{"formula": "tetragonal TiNiCo2", "sg": "P4/mmm", "case": "7.5 GPa", "xc": "DFT (PBEsol)", "unit-cell edge length a [Å]": 3.513, "unit cell dimension c [Å]": 3.494, "ρ_calc [g/cm³]": 8.642, "mean NN distance [Å]": 2.477, "minimum first-shell distance around Co [Å]": 2.477, "longest Co bond length in the first coordination shell [Å]": 2.484}
{"formula": "monoclinic Ti3NbFe", "sg": "C2/m", "case": "4 GPa", "xc": "DFT (r2SCAN)", "unit-cell edge length a [Å]": 15.60, "lattice parameter b [Å]": 2.973, "unit cell dimension c [Å]": 6.687, "ρ_calc [g/cm³]": 6.417, "mean NN distance [Å]": 2.578, "minimum first-shell distance around Fe [Å]": 2.506}
{"formula": "monoclinic PtTa2S4Se2", "sg": "C2/m", "case": "6 GPa", "xc": "r2SCAN+D3(BJ)", "unit-cell edge length a [Å]": 11.38, "lattice parameter b [Å]": 3.244, "unit cell dimension c [Å]": 9.639, "ρ_calc [g/cm³]": 8.527, "mean NN distance [Å]": 2.403, "minimum first-shell distance around Ta [Å]": 2.453}
{"formula": "Pb2Cd6S7Se", "sg": "P3m1", "xc": "DFT (r2SCAN)", "unit-cell edge length a [Å]": 4.225, "unit cell dimension c [Å]": 29.08, "ρ_calc [g/cm³]": 5.142, "mean NN distance [Å]": 2.591}
{"formula": "hexagonal Zn3S2Se", "sg": "P63mc", "case": "2 GPa", "xc": "DFT (PBEsol)", "unit-cell edge length a [Å]": 3.814, "unit cell dimension c [Å]": 18.82, "ρ_calc [g/cm³]": 4.751, "mean NN distance [Å]": 2.320, "minimum first-shell distance around S [Å]": 2.297, "longest S bond length in the first coordination shell [Å]": 2.323}
{"formula": "tetragonal MoCo2Pt", "sg": "I4/mmm", "case": "5 GPa", "xc": "DFT (PBEsol)", "unit-cell edge length a [Å]": 4.222, "unit cell dimension c [Å]": 5.581, "ρ_calc [g/cm³]": 13.65, "mean NN distance [Å]": 2.531}
{"formula": "UCu2P2O10", "sg": "C2/m", "case": "+3% biaxial strain in the (010) plane", "xc": "DFT (PBEsol)", "unit-cell edge length a [Å]": 14.55, "lattice parameter b [Å]": 5.645, "unit cell dimension c [Å]": 5.191, "ρ_calc [g/cm³]": 4.792, "mean NN distance [Å]": 1.656, "minimum first-shell distance around O [Å]": 1.522, "observed": "UCu2P2O10 (C2/m): a = 14.04, b = 5.76, c = 5.028 Å (on the paper's own axes)"}
{"formula": "C8H7BrO2", "sg": "P-1", "case": "-2% biaxial strain in the (001) plane", "xc": "r2SCAN+D3(BJ)", "unit-cell edge length a [Å]": 6.935, "lattice parameter b [Å]": 7.498, "unit cell dimension c [Å]": 7.891, "ρ_calc [g/cm³]": 1.946, "mean NN distance [Å]": 1.186, "minimum first-shell distance around C [Å]": 1.080, "observed": "C8H7BrO2 (P-1): a = 7.11, b = 7.747, c = 7.835 Å (single crystal, 173 K, single-crystal X-ray diffraction, on the paper's own axes)"}
{"formula": "monoclinic LaLuCu2O5", "sg": "Cm", "xc": "DFT (r2SCAN)", "unit-cell edge length a [Å]": 12.70, "lattice parameter b [Å]": 3.950, "unit cell dimension c [Å]": 4.992, "ρ_calc [g/cm³]": 7.457, "mean NN distance [Å]": 1.995, "β angle of the conventional unit cell [degrees]": 112.1}
{"formula": "monoclinic Si2C3", "sg": "C2/m", "case": "[100] axis strained uniaxially by -1%", "xc": "DFT (r2SCAN)", "unit-cell edge length a [Å]": 15.53, "lattice parameter b [Å]": 3.017, "unit cell dimension c [Å]": 4.389, "ρ_calc [g/cm³]": 3.098, "mean NN distance [Å]": 1.725, "minimum first-shell distance around C [Å]": 1.605}
{"formula": "monoclinic Pb5HgS6", "sg": "C2/m", "case": "biaxial ε∥ = +1.6%, (001) plane", "xc": "hybrid DFT (HSE06)", "unit-cell edge length a [Å]": 7.378, "lattice parameter b [Å]": 12.60, "unit cell dimension c [Å]": 7.212, "ρ_calc [g/cm³]": 7.565, "mean NN distance [Å]": 2.831, "minimum first-shell distance around Pb [Å]": 2.841}
{"formula": "tetragonal Nb5WCo4", "sg": "P4/mmm", "case": "[001] axis strained uniaxially by -0.75%", "xc": "DFT (r2SCAN)", "unit-cell edge length a [Å]": 3.209, "unit cell dimension c [Å]": 14.14, "ρ_calc [g/cm³]": 10.08, "mean NN distance [Å]": 2.661, "minimum first-shell distance around W [Å]": 2.756, "longest W bond length in the first coordination shell [Å]": 3.209}
{"formula": "tetragonal BaCu2O2", "sg": "I41/amd", "case": "biaxial ε∥ = +3%, (001) plane", "xc": "DFT (r2SCAN)", "unit-cell edge length a [Å]": 5.897, "ρ_calc [g/cm³]": 5.768, "mean NN distance [Å]": 1.985, "longest Ba bond length in the first coordination shell [Å]": 2.952, "(001) out-of-plane strain [%]": -2.427, "observed": "unstrained BaCu2O2 (I41/amd): a = 5.722, c = 10.064 Å (diffraction)"}
{"formula": "tetragonal Co4Fe3Ni", "sg": "P-4m2", "case": "3 GPa", "xc": "DFT (PBEsol)", "unit-cell edge length a [Å]": 3.436, "unit cell dimension c [Å]": 7.155, "ρ_calc [g/cm³]": 9.084, "mean NN distance [Å]": 2.429, "minimum first-shell distance around Co [Å]": 2.429, "longest Co bond length in the first coordination shell [Å]": 2.515}
{"formula": "ZnGaF5", "sg": "Immm", "xc": "hybrid DFT (HSE06)", "unit-cell edge length a [Å]": 3.711, "lattice parameter b [Å]": 6.331, "unit cell dimension c [Å]": 7.578, "ρ_calc [g/cm³]": 4.292, "mean NN distance [Å]": 1.884, "minimum first-shell distance around F [Å]": 1.856}
{"formula": "Sr3SiO", "sg": "Pnma", "case": "+2.4% biaxial strain in the (001) plane", "xc": "DFT (r2SCAN)", "unit-cell edge length a [Å]": 7.324, "lattice parameter b [Å]": 10.35, "unit cell dimension c [Å]": 7.025, "ρ_calc [g/cm³]": 3.828, "mean NN distance [Å]": 2.706, "minimum first-shell distance around Si [Å]": 3.200, "observed": "Sr3SiO (Pnma): a = 7.12, b = 10.07, c = 7.12 Å (powder X-ray diffraction, on the paper's own axes)"}
{"formula": "tetragonal SiGeO4", "sg": "I-4", "xc": "hybrid DFT (HSE06)", "unit-cell edge length a [Å]": 5.041, "unit cell dimension c [Å]": 7.471, "ρ_calc [g/cm³]": 2.881}
{"formula": "rhombohedral YIn5AlN7", "sg": "R3m", "xc": "DFT (r2SCAN)", "unit-cell edge length a [Å]": 3.274, "unit cell dimension c [Å]": 55.79, "ρ_calc [g/cm³]": 7.582, "mean NN distance [Å]": 2.295, "minimum first-shell distance around N [Å]": 2.181, "longest N bond length in the first coordination shell [Å]": 2.353}
{"formula": "tetragonal TaW5Mo4", "sg": "P4/mmm", "case": "biaxial ε∥ = +1.5%, (001) plane", "xc": "DFT (r2SCAN)", "unit-cell edge length a [Å]": 3.221, "unit cell dimension c [Å]": 15.75, "ρ_calc [g/cm³]": 15.08, "mean NN distance [Å]": 2.761, "minimum first-shell distance around W [Å]": 2.751, "longest W bond length in the first coordination shell [Å]": 2.804}
{"formula": "trigonal Sn2Re2Se5Te3", "sg": "P3m1", "case": "2 GPa", "xc": "r2SCAN+rVV10", "unit-cell edge length a [Å]": 3.600, "unit cell dimension c [Å]": 25.70, "ρ_calc [g/cm³]": 7.987, "mean NN distance [Å]": 2.694, "minimum first-shell distance around Se [Å]": 2.548, "longest Se bond length in the first coordination shell [Å]": 2.722}
{"formula": "cubic ZrIrCuAl", "sg": "F-43m", "xc": "DFT (r2SCAN)", "unit-cell edge length a [Å]": 6.287, "ρ_calc [g/cm³]": 9.994, "mean NN distance [Å]": 2.723}
{"formula": "monoclinic SrGaTaO5", "sg": "C2/c", "case": "[010] axis strained uniaxially by -0.75%", "xc": "hybrid DFT (HSE06)", "unit-cell edge length a [Å]": 6.981, "lattice parameter b [Å]": 9.174, "unit cell dimension c [Å]": 7.524, "ρ_calc [g/cm³]": 6.338, "mean NN distance [Å]": 1.949, "minimum first-shell distance around Ga [Å]": 1.840}
{"formula": "rhombohedral BaMgAgGa", "sg": "R3m", "xc": "DFT (r2SCAN)", "unit-cell edge length a [Å]": 4.731, "unit cell dimension c [Å]": 17.58, "ρ_calc [g/cm³]": 4.959, "mean NN distance [Å]": 2.905, "minimum first-shell distance around Ag [Å]": 2.759, "longest Ag bond length in the first coordination shell [Å]": 2.892}
{"formula": "orthorhombic Sc2GeSe", "sg": "Pmmn", "xc": "DFT (r2SCAN)", "unit-cell edge length a [Å]": 3.872, "lattice parameter b [Å]": 5.499, "unit cell dimension c [Å]": 7.865, "ρ_calc [g/cm³]": 4.790, "mean NN distance [Å]": 2.708}